Calculated properties

compound	symmetry	functional	volume [Å³ per atom]	experiment
monoclinic PtSc2Si	No. 11	DFT (r2SCAN)	18.8	-
monoclinic Co3Fe4	No. 8	DFT (r2SCAN)	11.4	-
tetragonal AlGa4Au3La2	No. 115	DFT (r2SCAN)	20.6	-
PdPtAuB	R3m	DFT (r2SCAN)	14.4	-
orthorhombic Pd2RhZr3	No. 65	DFT (r2SCAN)	18.3	-
Bi3OBr7	P3m1	r2SCAN+rVV10	32.0	-
monoclinic PuKO3Cl	No. 11	DFT (r2SCAN)	20.1	-
orthorhombic Ba2OTe	No. 63	r2SCAN+rVV10	33.1	Ba2OTe (P4/nmm): volume = 31.49 Å³/atom (200 K, diffraction)
monoclinic C2H4AgN5O5	No. 9	r2SCAN+rVV10	9.7	volume = 10.25 Å³/atom (298 K, diffraction)
monoclinic Ir3RhSi4	No. 6	DFT (r2SCAN)	14.0	-
orthorhombic Bi3Ca2	No. 52	r2SCAN+rVV10	31.9	-
triclinic Mo12Zn11CuO48	No. 1	r2SCAN+U	14.4	-
monoclinic GaY4Sb	No. 15	DFT (r2SCAN)	28.5	-
C13H8N2OTe	C2	r2SCAN+rVV10	11.0	-
tetragonal CrK4Cl6	No. 128	r2SCAN+U+rVV10	26.5	-
rhombohedral V3Tl2NaF12	No. 166	r2SCAN+U	15.6	-